Computed values

monoclinic InTeI (space group P21/c, No. 14), two-dimensional (2D) nanosheet, 1 layer by HSE06@PBE → calculated smallest direct gap 2.796 eV
β-GaSe (space group P63/mmc), sheet, 1 layer by PBE0@PBE → calculated smallest direct gap 3.654 eV [lab value: bulk GaSe (P63/mmc): smallest direct gap 1.97 eV (powder, diffuse reflectance)]
monoclinic MoWS4 (space group Cm, No. 8) by GLLB-SC → calculated smallest direct gap 1.733 eV [lab value: Mo0.5W0.5S2 (alloy, P63/mmc): smallest direct gap 1.86 eV (300 K, A exciton transition energy, exciton binding not added)]
hexagonal sodium bismuthide (space group P63/mmc, No. 194), (0001) surface, 14.4 Å film by WC (remark: doubtful: the gap is so narrow that the bands may be crossed or inverted) → calculated smallest direct gap 0.101 eV [lab value: Na3Bi (6-layer polytype, P63/mmc): band gap 0.07 eV (film, 4 layers, 4.5 K, scanning tunnelling spectroscopy)]
rhombohedral GaInSSe (space group R3m, No. 160), two-dimensional (2D) nanosheet, 1 layer by HSE06@PBE → calculated smallest direct gap 2.169 eV
trigonal Al2PAs (space group P3m1, No. 156), (11-20) surface, 4.0 Å film by PBEsol → calculated smallest direct gap 2.213 eV
wurtzite GaP (space group P63mc), (11-20) surface, 7.8 Å film by HSE06@PBE → calculated smallest direct gap 2.648 eV [lab value: GaP (P63mc): band gap 2.19 eV (nanostructure, film, 10 K, photoluminescence excitation)]
MgSiAs2 (space group Pna21) by HSE06@PBE → calculated smallest direct gap 2.231 eV [lab value: MgSiAs2 (I-42d): band gap 1.83 eV]
monoclinic Mo2Te3S (space group Cm, No. 8), two-dimensional (2D) nanosheet, 3 layers by HSE06@PBE → calculated smallest direct gap 0.818 eV
Al2InP3, (010)-oriented film, about 12 Å thick ({110} on the underlying cubic axes) by LAK → calculated smallest direct gap 2.231 eV
trigonal CuLuS2 (space group P3m1, No. 156), (11-20) surface, 7.6 Å film by PBE+D3(BJ) → calculated smallest direct gap 1.828 eV
monoclinic AlGaB2N4 (space group Cm, No. 8), (010) surface, 4.2 Å film by HSE06@PBE → calculated smallest direct gap 2.684 eV
In2Te5 (space group Cmc21) by PBE0@PBE → calculated smallest direct gap 2.103 eV
orthorhombic HfGeTe4 (space group Cmc21, No. 36) by PBE0@PBE → calculated smallest direct gap 1.589 eV
rock-salt strontium oxide (space group Fm-3m, No. 225), (001) surface, 7.8 Å film by HSE06@PBE → calculated smallest direct gap 3.734 eV [lab value: bulk SrO (NaCl type, Fm-3m): smallest direct gap 5.79 eV (single crystal, 2 K, direct gap at X point)]
monoclinic MoWSe2Te2 (space group Pm, No. 6) by PBE0@PBE → calculated smallest direct gap 2.185 eV
monoclinic HZO (HfZrO4) (space group P21/m, No. 11), (010) surface, 5.4 Å film by PBEsol → calculated smallest direct gap 3.073 eV
trigonal ZnMgSe2 (space group P3m1, No. 156), (11-20) surface, 4.1 Å film by HSE06@PBE → calculated smallest direct gap 3.868 eV
rhombohedral BiSbSeTe2 (space group R3m, No. 160), two-dimensional (2D) nanosheet, 2 layers by LDA → calculated smallest direct gap 0.501 eV
Cd2As3I (space group C2/c), (001) surface, 7.8 Å film by revPBE → calculated smallest direct gap 0.471 eV
trigonal Zn2STe (space group P3m1, No. 156) by rSCAN → calculated smallest direct gap 0.755 eV
trigonal Sn3Si (space group P3m1, No. 156), (11-20) surface, 6.6 Å film, hydrogen-capped by PBEsol → calculated smallest direct gap 1.864 eV
monoclinic AlGa2As2Sb (space group Cm, No. 8) by HSE06 → calculated smallest direct gap 1.125 eV
alpha-GeSe (space group Pnma), sheet, 2 layers by HSE06@PBE → calculated smallest direct gap 1.514 eV [lab value: GeSe (Pnma): smallest direct gap 1.52 eV (nanostructure, 4 layers, diffuse reflectance)]
antifluorite K2O (space group Fm-3m), (110) surface, 11.2 Å film by HSE06 → calculated smallest direct gap 2.066 eV
ZnHgCdTe3, (010)-oriented film, about 9 Å thick ({100} on the underlying tetragonal axes), with S for the outermost Te by HSE06@PBE → calculated smallest direct gap 1.241 eV
lanthanum yttrium oxide (LaYO3), (010)-oriented film, about 8 Å thick (on the ordered crystal's own axes), with Lu for the outermost La by HSE06@PBE → calculated smallest direct gap 4.372 eV
HgCdS2, (11-20)-oriented film, about 8 Å thick ({110} on the underlying cubic axes), with Te for the outermost S by HSE06@PBE → calculated smallest direct gap 1.379 eV
InGaAsBi (space group R3m), (11-20) surface, 8.8 Å film by PBEsol → calculated smallest direct gap 0.560 eV
α-cristobalite germanium dioxide (space group P41212, No. 92), (001) surface, 9.0 Å film by PBE0@PBE → calculated smallest direct gap 4.812 eV [lab value: bulk GeO2 (rutile, P42/mnm): band gap 4.68 eV]
monoclinic MoWTe4 (space group C2/m, No. 12), two-dimensional (2D) nanosheet, 1 layer by PBE+D3(BJ) → calculated smallest direct gap 1.165 eV
rhombohedral AlInPSb (space group R3m, No. 160), (11-20) surface, 6.3 Å film by PBEsol (remark: doubtful: the gap is so narrow that the bands may be crossed or inverted) → calculated smallest direct gap 0.113 eV